Computed values

PBEsol predicts that AlB<sub>2</sub> in No. 191 (remark: without LO-TO splitting) has a maximum zone-center phonon frequency (no LO-TO splitting) of 984 cm⁻¹. As measured, it has a highest zone-centre phonon of 980 cm⁻¹ (hexagonal AlB2-type, Raman scattering).
SevenNet-l3i5 (machine-learned potential) gives Mn<sub>2</sub>Pt<sub>5</sub>Co in No. 156 (remark: without LO-TO splitting) a maximum zone-center phonon frequency (no LO-TO splitting) of 263 cm⁻¹.
PET-OMat-S (machine-learned potential) gives ScNi3Ga2 in P63/mmc (remark: without LO-TO splitting) a maximum zone-center phonon frequency (no LO-TO splitting) of 246 cm⁻¹.
PET-OMat-S (machine-learned potential) gives LiAl<sub>2</sub>IO<sub>6</sub> in No. 146 (remark: without LO-TO splitting) a maximum zone-center phonon frequency (no LO-TO splitting) of 723 cm⁻¹.
SevenNet-0 (machine-learned potential) gives Li<sub>2</sub>CaPH in No. 63 (remark: without LO-TO splitting) a maximum zone-center phonon frequency (no LO-TO splitting) of 1051 cm⁻¹.
SevenNet-0 (machine-learned potential) gives L10 FeNi (at 8 GPa) (remark: without LO-TO splitting) a maximum zone-center phonon frequency (no LO-TO splitting) of 290 cm⁻¹.
PBEsol gives CsRbZn<sub>2</sub>Bi<sub>2</sub> in No. 99 (remark: without LO-TO splitting) a maximum zone-center phonon frequency (no LO-TO splitting) of 150 cm⁻¹.
r2SCAN gives Ga4AlInN6 in Cmmm (remark: without LO-TO splitting) a maximum zone-center phonon frequency (no LO-TO splitting) of 701 cm⁻¹.
SevenNet-0 (machine-learned potential) predicts that NaCuC2 in P4/mmm (remark: without LO-TO splitting) has a maximum zone-center phonon frequency (no LO-TO splitting) of 1899 cm⁻¹.
rVV10 predicts that HfVSeTe<sub>3</sub> in No. 6 (remark: without LO-TO splitting) has a maximum zone-center phonon frequency (no LO-TO splitting) of 222 cm⁻¹.
PET-OMAD-S (machine-learned potential) gives Ag<sub>5</sub>Sn<sub>4</sub> in No. 139 (remark: without LO-TO splitting) a maximum zone-center phonon frequency (no LO-TO splitting) of 142 cm⁻¹.
PET-OMat-S (machine-learned potential) gives YPd2P2 in P4/nmm (remark: without LO-TO splitting) a maximum zone-center phonon frequency (no LO-TO splitting) of 364 cm⁻¹.
SevenNet-0 (machine-learned potential) predicts that MnCr<sub>2</sub>SnO<sub>6</sub> in No. 146 (remark: without LO-TO splitting) has a maximum zone-center phonon frequency (no LO-TO splitting) of 619 cm⁻¹.
PET-OMat-S (machine-learned potential) predicts that In3As2Sb in P-3m1 (remark: without LO-TO splitting) has a maximum zone-center phonon frequency (no LO-TO splitting) of 122 cm⁻¹.
PET-OMAD-S (machine-learned potential) gives SbGa<sub>2</sub>Al<sub>4</sub>P<sub>7</sub> in No. 44 (remark: without LO-TO splitting) a maximum zone-center phonon frequency (no LO-TO splitting) of 460 cm⁻¹.
HSE06 gives Sr<sub>2</sub>Pt<sub>3</sub>LiAs<sub>4</sub> in No. 115 (remark: without LO-TO splitting) a maximum zone-center phonon frequency (no LO-TO splitting) of 383 cm⁻¹.
SevenNet-l3i5 (machine-learned potential) gives BaCaRuBO6 in F-43m (remark: not the ground state; without LO-TO splitting) a maximum zone-center phonon frequency (no LO-TO splitting) of 649 cm⁻¹.
GFN1-xTB (tight binding) predicts that ScBi4Se7 in P-3m1 (remark: without LO-TO splitting) has a maximum zone-center phonon frequency (no LO-TO splitting) of 234 cm⁻¹.
PBEsol+D3(BJ) gives Cs<sub>2</sub>AuAs in No. 63 (remark: doubtful: it relaxed to a cell whose proportions differ from the given one's by over 8%; without LO-TO splitting) a maximum zone-center phonon frequency (no LO-TO splitting) of 228 cm⁻¹.
MACE-MPA-0 (machine-learned potential) gives HfTiN2H2 in P4mm (remark: without LO-TO splitting) a maximum zone-center phonon frequency (no LO-TO splitting) of 1107 cm⁻¹.
PET-OMat-S (machine-learned potential) predicts that CdZn<sub>3</sub>S<sub>3</sub>Te in No. 160 (remark: without LO-TO splitting) has a maximum zone-center phonon frequency (no LO-TO splitting) of 276 cm⁻¹.
HSE12s gives YCuTe<sub>2</sub> in No. 12 (remark: without LO-TO splitting) a maximum zone-center phonon frequency (no LO-TO splitting) of 186 cm⁻¹.
PBEsol predicts that Au<sub>2</sub>PbGa<sub>2</sub> in No. 194 (remark: without LO-TO splitting) has a maximum zone-center phonon frequency (no LO-TO splitting) of 167 cm⁻¹.
PBEsol predicts that a 2D form of TaS<sub>2</sub> (remark: without LO-TO splitting) has a maximum zone-center phonon frequency (no LO-TO splitting) of 375 cm⁻¹.